Calculated properties

InRuSc2 (#123), at 4.5 GPa
functional: hybrid DFT (HSE06)
calculated band gap: 0.0 eV

Pb3Zn3Se5Te (#156), same cell size and shape as Zn3Hg3Se5Te
functional: r2SCAN+SOC
calculated band gap: 0.4 eV

Be5Pt (F-43m), -3.6% biaxial strain in the (001) plane
functional: HSE12
calculated band gap: 0.4 eV

PtLaGe (#194)
functional: HSE03+SOC
calculated band gap: 0.0 eV
experiment: PtLaGe (I41md): band gap 0 eV (a metal, no gap)

AlTi4SiN2 (#187)
functional: rev-vdW-DF2
calculated band gap: 0.0 eV

HfO2 (Pca21), +2% biaxial strain in the (100) plane
functional: DD-RSH-CAM
calculated band gap: 7.0 eV
experiment: unstrained HfO2 (phase not stated): band gap 5.5 eV

CsCl-type FeCo, (110) in-plane biaxial strain of +1.2%
functional: rev-vdW-DF2
calculated band gap: 0.0 eV
experiment: unstrained FeCo (phase not stated): band gap 0 eV (metallic, no gap)

AgPtCaGe2 (#119)
functional: hybrid DFT (HSE06)
calculated band gap: 0.0 eV

Hf2GeN4 (#122), +2.4% [001] uniaxial strain
functional: DD-RSH-CAM
calculated band gap: 3.2 eV

scandium(III) telluride (#15), at 4 GPa
functional: WC
calculated band gap: 0.0 eV

CdZnMg2O4 (#82)
functional: DFT (r2SCAN)
calculated band gap: 2.0 eV

PdV (#123)
functional: revTPSS
calculated band gap: 0.0 eV

Sr4O3F2 (#12)
functional: DFT (r2SCAN)
calculated band gap: 3.8 eV

argutite (germanium dioxide), +6.75% [001]/[110] shear strain
functional: hybrid DFT (HSE06)
remark: doubtful: two programs disagree under PBEsol
calculated band gap: 3.8 eV
experiment: unstrained GeO2 (rutile, P42/mnm): band gap 4.68 eV (10 K, optical absorption)

Ti6N (P-31m), +1.5% biaxial strain in the (0001) plane, other dimensions held
functional: hybrid DFT (HSE06)
calculated band gap: 0.0 eV

SrAl2S2Se2 (Cccm)
functional: hybrid DFT (HSE06)
calculated band gap: 4.4 eV